Calculated properties

hexagonal AsPt<sub>2</sub>Te in #187 was studied in SCAN, where its atomic volume equals 19.3 Å^3/atom.
Within r2SCAN, rhombohedral CaIO<sub>6</sub>RbSr in #146 (at a pressure of 10 GPa) is found to have an atomic volume of 14.3 Å^3/atom.
Within HSE06, In3AlNSb3 in Cm is found to have an atomic volume of 25.1 Å^3/atom.
Within LDA, ZnGa₂SeSTe₂ in P1 is found to have an atomic volume of 25.2 Å^3/atom.
Within SevenNet-l3i5+D3(BJ) (machine-learned potential), tetragonal As<sub>4</sub>BeGe<sub>2</sub>Zn in #82 (uniaxial strain ε = +0.5% along [110]) is found to have an atomic volume of 21.1 Å^3/atom.
hexagonal Al<sub>2</sub>Zr in #191 was studied in r2SCAN, where its atomic volume equals 17.9 Å^3/atom.
Within LDA, tetragonal HgRuZr<sub>2</sub> in #123 is found to have an atomic volume of 18.2 Å^3/atom.
Within PET-OMat-S (machine-learned potential), cubic Pt<sub>7</sub>Sb in #225 is found to have an atomic volume of 16.2 Å^3/atom.
Within HISS, triclinic CuMo<sub>4</sub> in #2 is found to have an atomic volume of 14.8 Å^3/atom.
cubic Cu<sub>3</sub>O<sub>4</sub>Zn in #221 was studied in vdW-DF3-opt1, where its atomic volume equals 9.3 Å^3/atom.
GaSb (under biaxial strain of +1% in the (001) plane) was studied in PET-OMat-S (machine-learned potential), where its atomic volume equals 30.3 Å^3/atom.
Within PBEsol, orthorhombic AgSSeY in #35 is found to have an atomic volume of 22.2 Å^3/atom.
Within PBEsol, SiSe2 in I-42d (at 1.5 GPa) is found to have an atomic volume of 23.9 Å^3/atom. When SiSe2 (Ibam) at ambient pressure is measured, the volume is 28.28 Å³/atom (diffraction).
SiP in R3m (at 1 GPa) was studied in rev-vdW-DF2, where its atomic volume equals 19.9 Å^3/atom. As measured, SiP (Cmc21) at ambient pressure has a volume of 20.64 Å³/atom (293 K, diffraction).
Within r2SCAN, monoclinic Ag<sub>3</sub>AlGa<sub>2</sub>O<sub>6</sub> in #12 (uniaxial strain ε = +1% along [001]) is found to have an atomic volume of 11.7 Å^3/atom.
tetragonal AlNb<sub>2</sub> in #139 was studied in r2SCAN+SOC, where its atomic volume equals 17.4 Å^3/atom.
Within PBEsol, hexagonal NaO in #194 is found to have an atomic volume of 12.4 Å^3/atom. Measurements on NaO (P-62m) find a volume of 12.48 Å³/atom (diffraction).
TiMo2Pt2Al3 in P4mm was studied in HISS+SOC, where its atomic volume equals 14.9 Å^3/atom.
Within r2SCAN+rVV10, rhombohedral Ba<sub>2</sub>BiO<sub>6</sub>Os in #148 (at a pressure of 3 GPa) (remark: not the ground state) is found to have an atomic volume of 14.9 Å^3/atom.
monoclinic Ca<sub>2</sub>N<sub>2</sub>Zn in #12 was studied in optB88-vdW, where its atomic volume equals 16.5 Å^3/atom. In experiments on Ca2N2Zn (I4/mmm), the volume is 16.26 Å³/atom (diffraction).
tetragonal CdCuMgSe<sub>4</sub>Zn in #82 was studied in GAM, where its atomic volume equals 26.6 Å^3/atom.
Within HSE12s, Li6AsP in P-6m2 is found to have an atomic volume of 15.0 Å^3/atom.
Within PBEsol, tetragonal Al<sub>4</sub>FeMn<sub>3</sub> in #123 (remark: doubtful: it relaxed to a cell whose proportions differ from the given one's by over 8%) is found to have an atomic volume of 12.2 Å^3/atom.
Within r2SCAN, tetragonal GeHfSe<sub>4</sub> in #88 (uniaxial strain ε = -1.2% along [100]) is found to have an atomic volume of 22.7 Å^3/atom.